Computed values

With r²SCAN, we obtain for Hf2InN (R-3m) (+2% uniaxial strain along [11-20], other dimensions held) (remark: doubtful) a mean Fermi velocity of 4.676 10⁵ m/s.

With GLLB-SC, we obtain for SrCF (#12) ((001) biaxial strain, ε = -3%) a calculated band gap of 6.68 eV.

Calculations on Mn3Ge (Pm-3n) (on the lattice of Mo3Ge) with LDA (VWN) yield a density of states within about 0.2 eV of the Fermi level of 2.154 states/eV per atom, a spin polarisation near the Fermi level of 1.21 % and a largest spin moment on one atom of 2.436 μB. As measured, unstrained Mn3Ge (hexagonal, P63/mmc) has an ordered moment of 2 μB (for Mn, neutron diffraction).

With MACE-MPA-0 (machine-learned potential), we obtain for RuCoSi (#129) a formation energy of -0.39 eV per atom.

With HSE06+D3(BJ), we obtain for C<sub>3</sub>H<sub>6</sub>N<sub>2</sub>S (#14) (remark: doubtful: the cells may differ in a second way, such as a distortion that only some of them made, so their differences needn't come from the stated change) a calculated band gap of 4.94 eV.

With optB86b-vdW+U, we obtain for Gd4BiSbS4 (P4/mmm) a calculated band gap of 0.00 eV.

Calculations on Se (Pnnm) with evGW0@r²SCAN yield a calculated band gap of 2.19 eV. Experiment gives Se (hexagonal tellurium structure) a band gap of 1.8 eV (298 K).

Calculations on moganite (SiO2) (C2/c) (+1.5% shear strain between [010] and [001]) with HSE06 yield a calculated band gap of 7.78 eV. Measurements on unstrained SiO2 (phase not stated) find a band gap of 9.0 eV (300 K).

Calculations on TiAg<sub>8</sub> (#139) with EAM (force field) yield an elastic constant C44 of 47.32 GPa, a Poisson's ratio (Hill average) of 0.356, a longitudinal speed of sound in a polycrystal of 3.714 km/s, a transverse speed of sound in a polycrystal of 1.756 km/s and an elastic Debye temperature of 227.8 K.

Calculations on SrCaMgPAs (Cmc21) with PBEsol+D3(BJ) yield a hole mass (harmonic mean over directions) of 0.528 m_e.

With Buckingham (force field), we obtain for anatase TiO2 (I41/amd) a volume of 11.3 Å³ per atom. When it is measured, the volume is 11.17 Å³/atom (diffraction).

With r²SCAN+D3(BJ), we obtain for CaAuAs (#129) a density of states within about 0.2 eV of the Fermi level of 0.071 states/eV per atom.